DFT results

[DFT (PBE)] ordered Cd0.5Hg0.5Te(11-20) (P3m1), 4.6 Å thick: computed direct gap Eg,dir = 2.044 eV
[PBE0@PBE] SrF2 (Pnma), (001) surface, 14.8 Å film: computed direct gap Eg,dir = 8.774 eV
[HSE06@PBE] Al2InSb3 (Imm2): computed direct gap Eg,dir = 1.440 eV
[r2SCAN meta-GGA] ordered Mg0.2Zn0.8O(110) (I4/mmm), 6.4 Å thick: computed direct gap Eg,dir = 2.305 eV [observed: Mg0.2Zn0.8O (alloy, Fm-3m): smallest direct gap = 4.73 eV (film, abstract says band gap)]
[r2SCAN+D3(BJ)] BiSbTe3 (C2/m), sheet, 1 layer: computed direct gap Eg,dir = 1.161 eV
[DFT (PBE)] Lu2Si2O7 (C2/m), (110) surface, 10.6 Å film: computed direct gap Eg,dir = 4.164 eV [observed: bulk Lu2Si2O7 (C2/m): optical gap = 7.15 eV (10 K, exciton peak in synchrotron VUV luminescence excitation)]
[PBE+D3] ordered Ge0.5Sn0.5O2 (P2_1/c): computed direct gap Eg,dir = 0.758 eV
[DFT (PBEsol)] ordered Cd0.5Zn0.5Te (P3m1): computed direct gap Eg,dir = 0.532 eV
[PBE+D3(BJ)] AlBiO3 (R-3): computed direct gap Eg,dir = 3.279 eV
[RPBE] zinc-blende BAs(110), 15.3 Å thick: computed direct gap Eg,dir = 1.490 eV [observed: bulk BAs (zinc blende, F-43m): smallest direct gap = 4.12 eV (300 K, spectroscopic ellipsometry)]
[r2SCAN+D4] Sb2SSeTe (R3m), two-dimensional crystal, layer number N = 1: computed direct gap Eg,dir = 1.174 eV
[DFT (PBEsol)] ordered Cd0.8Hg0.2S(11-20) (R3m), 8.3 Å thick: computed direct gap Eg,dir = 1.409 eV
[DFT (PBE)] ZrGeO4(010) (Cmmm), 10.0 Å thick: computed direct gap Eg,dir = 0.586 eV
[HSE06@PBE] BiF3(010) (Pnma), 10.8 Å thick: computed direct gap Eg,dir = 6.146 eV
[HSE06@PBE] LuYCl6 (C2), two-dimensional crystal, 2L: computed direct gap Eg,dir = 6.499 eV
[HSE06@PBE] TlGaTe2 (I4/mcm): computed direct gap Eg,dir = 0.614 eV
[PBE0@PBE] cubic GaAs(110), 8.1 Å thick: computed direct gap Eg,dir = 2.392 eV [observed: bulk GaAs (zincblende, F-43m): band gap = 1.42 eV (297 K, earlier measurement quoted from literature)]
[HSE06@PBE] MgSiO3 (C2/m): computed direct gap Eg,dir = 6.616 eV [observed: MgSiO3 (enstatite, Pbca): band gap = 8.8 eV (300 K, normal-incidence specular reflectance)]
[HSE06+D3(BJ)] ordered In0.5Ga0.5Se (P3m1), two-dimensional crystal, 2L: computed direct gap Eg,dir = 1.840 eV
[r2SCAN+D3(BJ)] Na2KCl3 (Immm): computed direct gap Eg,dir = 5.811 eV
[DFT-LDA] Sb2Se3 (Pnma), sheet, 3 layers: computed direct gap Eg,dir = 0.780 eV [observed: bulk Sb2Se3 (orthorhombic, Pnma): smallest direct gap = 1.17 eV (298 K)]
[HSE06@PBE] α-quartz GeO2(0001), 5.7 Å thick: computed direct gap Eg,dir = 3.665 eV [observed: bulk GeO2 (hexagonal, quartz type, P3121): band gap = 6.6 eV]
[HSE06@PBE] Ge3Si3P4As2 (Cm), two-dimensional crystal, layer number N = 1: computed direct gap Eg,dir = 2.498 eV
[r2SCAN meta-GGA] wurtzite GaSb(10-10), 11.4 Å thick: computed direct gap Eg,dir = 0.906 eV [observed: GaSb (P63mc): band gap = 0.84 eV (nanostructure, monochromated valence EELS onset)]
[PBE0@PBE] wurtzite AlAs (P63mc), (11-20) surface, 8.1 Å film: computed direct gap Eg,dir = 3.056 eV [observed: bulk AlAs (F-43m): smallest direct gap = 3.01 eV (300 K)]
[PBE0@PBE] beta-Ge3N4 (P6_3/m): computed direct gap Eg,dir = 4.612 eV
[r2SCAN meta-GGA] AlN (F-43m), (110) surface, 9.3 Å film: computed direct gap Eg,dir = 3.496 eV [observed: AlN (F-43m): smallest direct gap = 5.93 eV (film, spectroscopic ellipsometry)]
[HSE06@PBE] GaInAl2TeSe3 (Cm), two-dimensional crystal, layer number N = 1: computed direct gap Eg,dir = 2.532 eV
[HSE03] In2NP(11-20) (P3m1), 3.9 Å thick: computed direct gap Eg,dir = 2.316 eV
[DFT (PBEsol)] ZnHgMgTe3(11-20) (P3m1), 9.0 Å thick: computed direct gap Eg,dir = 1.444 eV
[HSE06 hybrid DFT] Ga2CS (R3m), (11-20) surface, 10.5 Å film: computed direct gap Eg,dir = 1.888 eV
[HSE06@PBE] ordered Ge0.5Si0.5C(110) (I-42d), H-terminated 6.4 Å slab: computed direct gap Eg,dir = 3.510 eV